Calculated properties

compound	space group	case	functional	remark	result	experimental value
rhenium ditelluride	P63/mmc	-	rev-vdW-DF2	-	density of states within about 0.2 eV of the Fermi energy 0.881 states/eV per atom	-
Co4NiSi5	P4/m	-	DFT-HSE06	-	density of states within about 0.2 eV of the Fermi energy 0.169 states/eV per atom; spin polarization near the Fermi level -21.38 %; largest on-site spin moment 0.795 μB	-
ScRuZn5	P4/mmm	+1.2% biaxial strain in the (001) plane	r2SCAN+D3(BJ)-ATM	-	density of states within about 0.2 eV of the Fermi energy 0.570 states/eV per atom; strain energy per atom 0.966 meV/atom; average of the two in-plane principal stresses (tension taken as positive) 0.840 GPa	-
Pb2Cr3As2O2	I-4m2	-3% biaxial strain in the (001) plane	DFT (LDA)	-	density of states within about 0.2 eV of the Fermi energy 0.649 states/eV per atom; spin polarization near the Fermi level 30.62 %; largest on-site spin moment 2.946 μB	-
VNi	P4/nmm	-	r2SCAN-L	-	density of states within about 0.2 eV of the Fermi energy 0.862 states/eV per atom; avg. Fermi velocity v_F 2.650 10⁵ m/s	-
NiAgAl2	Fm-3m	-	DFT-PBEsol	-	density of states within about 0.2 eV of the Fermi energy 0.229 states/eV per atom; avg. Fermi velocity v_F 10.90 10⁵ m/s	-
La3CuN3	P4/mmm	-	DFT-HSE06	-	density of states within about 0.2 eV of the Fermi energy 0.179 states/eV per atom; Voigt–Reuss–Hill shear modulus 66.35 GPa; Young's modulus (Voigt–Reuss–Hill average) 168.4 GPa; C11 208.6 GPa; C12 79.02 GPa; C13 63.25 GPa	-
Ir2PtNi	Pmm2	-	optB88-vdW	-	density of states within about 0.2 eV of the Fermi energy 1.205 states/eV per atom; avg. Fermi velocity v_F 3.157 10⁵ m/s	-
Hf2VS2Se4	P-3m1	-0.8% uniaxial strain along [0001]	v2-sregTM	-	density of states within about 0.2 eV of the Fermi energy 0.246 states/eV per atom; spin polarization near the Fermi level 78.60 %; largest on-site spin moment 1.282 μB	-
TiMoS2Te2	P-6m2	on the lattice of HfMoS2Te2	rev-vdW-DF2	-	density of states within about 0.2 eV of the Fermi energy 0.692 states/eV per atom; spin polarization near the Fermi level 27.92 %; largest on-site spin moment 0.166 μB; Voigt-Reuss-Hill Poisson ratio ν_VRH 0.235	-
In4BAs3Sb2	Cm	on the lattice of Ga4BAs3Sb2	DFT-r2SCAN	-	density of states within about 0.2 eV of the Fermi energy 0.023 states/eV per atom	-
CoGa2Al6	P-62m	-	DFT (LDA)	-	density of states within about 0.2 eV of the Fermi energy 0.301 states/eV per atom	-
RuIrCo	P3m1	at 4 GPa	LAK	-	density of states within about 0.2 eV of the Fermi energy 0.787 states/eV per atom; spin polarization near the Fermi level -3.63 %; largest on-site spin moment 2.203 μB	-
InB3P3As	Cm	at 6 GPa	DFT-r2SCAN	-	density of states within about 0.2 eV of the Fermi energy 0.036 states/eV per atom	-
Sr2Pd3Ag4	Fmmm	-	MS-B86bl	-	density of states within about 0.2 eV of the Fermi energy 0.311 states/eV per atom	-
W5Co	Cmmm	-	DFT (LDA)	-	density of states within about 0.2 eV of the Fermi energy 0.931 states/eV per atom; spin polarization near the Fermi level -33.21 %; largest on-site spin moment 1.167 μB	-
Ta6PtAl	Pm-3	-	BLYP	-	density of states within about 0.2 eV of the Fermi energy 1.285 states/eV per atom	-
SnCd2S2Se	I4mm	-	revTPSS	-	density of states within about 0.2 eV of the Fermi energy 0.134 states/eV per atom	-
BaIn6Pb2	P4/mmm	-	AM05	-	density of states within about 0.2 eV of the Fermi energy 0.587 states/eV per atom	-
Pd2Au3In3	P-62m	-	MGGAC	-	density of states within about 0.2 eV of the Fermi energy 0.195 states/eV per atom	-
CaRh3Sn2	P6/mmm	-	DFT (LDA)	doubtful	density of states within about 0.2 eV of the Fermi energy 0.395 states/eV per atom	-
cobalt sulfarsenide	Pmn21	-	OFR2	-	density of states within about 0.2 eV of the Fermi energy 0.056 states/eV per atom	-
Zn2LaAuTe4	P2/m	at 1 GPa	vdW-DF2	-	density of states within about 0.2 eV of the Fermi energy 0.199 states/eV per atom	-
Ti4RuAu	P4/mmm	-	DFT-r2SCAN	-	density of states within about 0.2 eV of the Fermi energy 0.527 states/eV per atom	-
W3Ir	Pm-3n	-	DFT-r2SCAN	-	density of states within about 0.2 eV of the Fermi energy 0.940 states/eV per atom; Voigt–Reuss–Hill shear modulus 147.3 GPa; Young's modulus (Voigt–Reuss–Hill average) 385.6 GPa; C11 652.8 GPa; C12 178.4 GPa; C44 106.0 GPa	-
Mo4Ru3Al	Pmmm	-	DFT-PBEsol	-	density of states within about 0.2 eV of the Fermi energy 1.134 states/eV per atom	-
In3BN2P2	P3m1	-3.6% biaxial strain in the (0001) plane	DFT-HSE06	-	density of states within about 0.2 eV of the Fermi energy 0.080 states/eV per atom	-
MoSi4C5	R3m	-1% biaxial strain in the (0001) plane	DFT-r2SCAN	-	density of states within about 0.2 eV of the Fermi energy 0.142 states/eV per atom; strain energy per atom 4.135 meV/atom; average of the two in-plane principal stresses (tension taken as positive) -6.030 GPa	-
rocksalt zirconium nitride	Fm-3m	-	DFT-r2SCAN	-	density of states within about 0.2 eV of the Fermi energy 0.323 states/eV per atom; avg. Fermi velocity v_F 10.48 10⁵ m/s; Voigt–Reuss–Hill shear modulus 159.4 GPa; Young's modulus (Voigt–Reuss–Hill average) 398.1 GPa; C11 560.5 GPa; C12 116.1 GPa	shear modulus = 160 GPa, Young's modulus = 510 GPa (fcc), C11 = 471 GPa (rock salt), C12 = 88 GPa (295 K, neutron scattering)
ScNb2In3	Cmmm	-	DFT-r2SCAN	-	density of states within about 0.2 eV of the Fermi energy 0.489 states/eV per atom	-
Ti3Nb3Ge4	Amm2	+1% biaxial strain in the (001) plane	BEEF-vdW	-	density of states within about 0.2 eV of the Fermi energy 0.426 states/eV per atom; strain energy per atom 2.684 meV/atom; average of the two in-plane principal stresses (tension taken as positive) 2.669 GPa	-
BaCd4GeSi2	P4/mmm	-	DFT-PBEsol	-	density of states within about 0.2 eV of the Fermi energy 0.258 states/eV per atom; Voigt–Reuss–Hill shear modulus 27.22 GPa; Young's modulus (Voigt–Reuss–Hill average) 70.77 GPa; C11 88.39 GPa; C12 38.78 GPa; C13 47.35 GPa	-